## CaBe2N2 [#140]
DD-RSH-CAM results
calculated band gap: 4.46 eV

## beryllium sulfate [#152]
DFT (PBE) results
energy of formation: -1.79 eV per atom
measured: BeSO4 (tetragonal, I-4): formation enthalpy -1200.8 kJ/mol, or -2.0742 eV/atom (298 K)

## Ba4CoO5 [#129]
the learned potential PET-OMATPES, at its own relaxed structure and not DFT's results
volume in a learned potential, at its own relaxed structure: 18.76 Å³ per atom
formation energy in a learned potential, at its own relaxed structures: -2.488 eV per atom
energy above rivals in a learned potential, at its own relaxed structures: 36 meV per atom

## Mn2TlSbTe [I4mm]
HSE06 hybrid DFT results
energy of formation: -0.42 eV per atom

## Li2BaMg2Ge2 [#166]
r2SCAN meta-GGA results
volume: 22.8 Å³ per atom
measured: volume 22.88 Å³/atom (298 K, diffraction)

## layered perovskite strontium pyroniobate [#36]
an optimally tuned hybrid (PBE-based, with a spin-orbit correction) results
calculated excess of the least direct gap over the band gap, by the optimally tuned hybrid: 0.20 eV

## K7Ni4S2F7 [Cmmm]
r2SCAN meta-GGA results
density: 3.19 g/cm³
energy above competing phases: 56 meV/atom
cohesive energy: 3.93 eV/atom
states at Fermi level: 0.20 per eV per atom

## NdAl3C3 [#187]
r2SCAN+rVV10 results
density: 4.79 g/cm³
energy above competing phases: -27 meV/atom

## Cs4NiOF4 [#139]
r2SCAN+U results
net moment: 0.00 μB per atom

## Pd3Pt2Sb2 [#72]
r2SCAN meta-GGA results
volume: 17.2 Å³ per atom

## ordered Cs1.5Na0.5Br [#164]
r2SCAN+rVV10 results
density: 2.83 g/cm³
energy above competing phases: 77 meV/atom
cohesive energy: 2.37 eV/atom
states at Fermi level: 0.21 per eV per atom

## Rb2KVO4 [P21/m]
r2SCAN meta-GGA results
volume: 19.2 Å³ per atom